Calculated properties

compound	space group	system	theory	remark	result	observed
Ca7Ge3N2	Cmmm	neutral N vacancy	r2SCAN	-	change in net spin moment caused by a single vacancy 0.00 Bohr magnetons	-
Ba3YRu2O9	P63/mmc	-	r2SCAN	-	enthalpy of formation -2.52 eV per atom	-
YAsO₃	P2₁/m, #11	-	r2SCAN	-	calculated Eg^dir 3.13 eV	-
lutetium bismuth oxide (LuBiO₄)	P4/nbm, #125	(101) surface plane	r2SCAN	-	E_surf 1.14 J/m^2	-
RuSi₁₅N₃₂	R3̄, #148	-	r2SCAN	-	enthalpy of formation -0.52 eV per atom	-
terbium (Tb)	Fm3̄m, #225	-	r2SCAN	-	ρ_calc 8.28 g/cm3; total DOS at the Fermi energy 1.256 per eV per atom	Tb (hexagonal, P63/mmc): density = 8.27 g/cm³ (293 K)
strontium calcium oxide (Sr₂CaO₃)	P3̄m1, #164	no spin	r2SCAN	-	calculated Eg^dir 4.03 eV	-
Ti-V-W compound TiV₈W₃	P3m1, #156	(112̄2) surface plane	r2SCAN	-	E_surf 3.01 J/m^2	-
MgZn₇Te₈O₃₂	C2, #5	(010) surface plane	r2SCAN	-	E_surf 0.74 J/m^2	-
MgInGaTe4	I-4	-	r2SCAN+rVV10	-	ρ_calc 5.10 g/cm3; formation energy ΔEcp relative to the most competing phases -2 meV per atom; cohesion energy 3.07 eV per atom	-
Fe-Pt-Al compound Fe₂Pt₃Al	P4/mmm, #123	(103) surface plane	r2SCAN	-	E_surf 1.65 J/m^2	-
Cd3ZnTe4	P-43m	-	HSE06+D3	-	calculated Eg^dir 1.83 eV; calculated band gap with SOC 1.52 eV; ρ_calc 5.94 g/cm3; formation energy ΔEcp relative to the most competing phases 8 meV per atom	-
Ba-In-Al compound Ba₃In₃Al₂	Cmcm, #63	-	r2SCAN	-	ρ_calc 5.11 g/cm3; formation energy ΔEcp relative to the most competing phases 18 meV per atom; cohesion energy 3.05 eV per atom; total DOS at the Fermi energy 0.41 per eV per atom	-
ZrNb2N	P4/nmm	neutral N vacancy, N-rich	r2SCAN	-	formation enthalpy 3.63 eV	-
barium bromoiodide (BaIBr)	Pnma, #62	-	r2SCAN+rVV10	-	enthalpy of formation -2.37 eV per atom	-
TlSbP₂S₆	P2₁, #4	-	HSE06	-	calculated electronic band gap 2.63 eV	band gap = 2.34 eV (powder, diffuse reflectance)
sodium trivanadate (NaV₃O₈)	P2₁/m, #11	-	r2SCAN	-	ρ_calc 3.39 g/cm3; formation energy ΔEcp relative to the most competing phases -15 meV per atom; cohesion energy 5.64 eV per atom	-
In7GaAs8	P-4m2	-	HSE06+D3	-	V/N 26.6 Å³/atom	-
scheelite-type PWO	I4₁/a, #88	-	r2SCAN	-	ρ_calc 8.35 g/cm3; formation energy ΔEcp relative to the most competing phases -66 meV per atom; cohesion energy 5.75 eV per atom	density = 8.411 g/cm³ (stolzite (scheelite type), 298 K, X-ray density, X-ray diffraction)
Cd3Zn2TeSe4	C2	-	r2SCAN	-	ρ_calc 5.54 g/cm3; formation energy ΔEcp relative to the most competing phases 19 meV per atom; cohesion energy 2.59 eV per atom	-
Sm-Ni-Sn compound SmNi₄Sn₂	I4/mcm, #140	-	RPBE	+1.56 eV on another face	C adsorption energy (RPBE) 2.01 eV	-
MgCoGa	Imma	-	r2SCAN	-	ρ_calc 5.79 g/cm3; formation energy ΔEcp relative to the most competing phases -18 meV per atom; cohesion energy 3.29 eV per atom; total DOS at the Fermi energy 0.38 per eV per atom	-
TaSe4	P4/mcc	-	r2SCAN	-	V/N 22.9 Å³/atom	-
Cd₃W(H₂PO₃)₈·4H₂O	P1, #1	-	r2SCAN+rVV10	the magnetic order is undecided	maximum atomic magnetic moment μ_max 1.06 Bohr magnetons; saturation magnetic polarisation Js 0.04 T; magnetic energy difference ΔE = E_other − EFM (lowest-energy other order) 0.0 meV per magnetic atom	-